With r²SCAN+D3(BJ), we obtain for C6H12Cl2HgN4S3 in P-1, no. 2 a volume of 11.9 Å³ per atom.

Calculations on YFe2O6 (yttrium iron oxide) in P-31m, no. 162 with SCAN+rVV10 yield a volume of 10.9 Å³ per atom.

With PET-OMat-S (machine-learned potential), we obtain for intermetallic AuIn2 in Pnma, no. 62 ((100)-plane biaxial strain: +0.8%) a volume of 23.7 Å³ per atom. In experiments on unstrained AuIn2 (Fm-3m), the volume is 22.91 Å³/atom (diffraction).

Calculations on PtAgNi2Al4 in Amm2 with DFT-r2SCAN yield a volume of 13.5 Å³ per atom.

With DFT-r2SCAN, we obtain for rock-salt InN in Fm-3m a volume of 12.7 Å³ per atom. Experiment gives InN (P63mc) a volume of 15.39 Å³/atom (diffraction).

With PET-OMat-S (machine-learned potential), we obtain for ordered NiGe0.5Si0.5 in P4/nmm, no. 129 ((001)-plane biaxial strain: +1.5%) a volume of 12.6 Å³ per atom.

Calculations on Sn2Pt2S6TeSe in P1, no. 1 with rVV10 yield a volume of 22.7 Å³ per atom.

Calculations on Cr6InP (chromium indium phosphide) in Pm-3, no. 200 with DFT-r2SCAN yield a volume of 12.3 Å³ per atom.

Calculations on La6SbBi5 in C2/m, no. 12 (-0.75% [100] uniaxial strain) with DFT-PBEsol yield a volume of 34.8 Å³ per atom.

Calculations on MoReGaC (molybdenum rhenium gallium carbide) in P-3m1, no. 164 with HISS yield a volume of 12.9 Å³ per atom.

Calculations on CIN in Pmmn, no. 59 (at 1.5 GPa) with rVV10 yield a volume of 22.8 Å³ per atom.

Calculations on ordered RbTe0.75Se0.25 in Pm, no. 6 with DFT-PBEsol yield a volume of 36.6 Å³ per atom.

With DFT-r2SCAN, we obtain for Ag2Zn5Al in Pbam (+3% biaxial strain in the (010) plane) a volume of 15.7 Å³ per atom.

Calculations on CdHgZn2S4 (cadmium mercury zinc sulfide) in Pm, no. 6 with DFT-PBEsol yield a volume of 22.0 Å³ per atom.

With DFT-PBEsol, we obtain for intermetallic CaTiIrAl in F-43m, no. 216 a volume of 16.5 Å³ per atom.

Calculations on perovskite TlMnF3 with MACE-MPA-0 (machine-learned potential) yield a volume of 16.2 Å³ per atom.

Calculations on CH2Br2 in C2/c, no. 15 with HSE06+D3 yield a volume of 19.9 Å³ per atom.

With rSCAN, we obtain for ordered Cd0.25Zn0.75O in P-4m2, no. 115 ((001)-plane biaxial strain: -2.25%) a volume of 12.7 Å³ per atom.

With DFT-PBEsol, we obtain for intermetallic MnPtNi4 in Cmmm, no. 65 a volume of 11.6 Å³ per atom.

Calculations on stannite Cu2ZnGeS4 in I-42m, no. 121 with vdW-DF-C09 yield a volume of 18.7 Å³ per atom.

Calculations on Zr6ZnSb2 (zirconium zinc antimonide) in P-62m, no. 189 (at 1 GPa) with PET-OMat-S (machine-learned potential) yield a volume of 21.9 Å³ per atom.

With r²SCAN+rVV10, we obtain for WMo2Se2Te4 in P-6m2 a volume of 24.8 Å³ per atom.

Calculations on FeP (iron phosphide) in I4/mmm, no. 139 with LDA+U yield a volume of 14.0 Å³ per atom. As measured, FeP (Pna21) has a volume of 11.65 Å³/atom (diffraction).

With r²SCAN+rVV10, we obtain for Mn2CoS2O4 in Cm (-1.6% uniaxial strain along [010]) a volume of 12.8 Å³ per atom.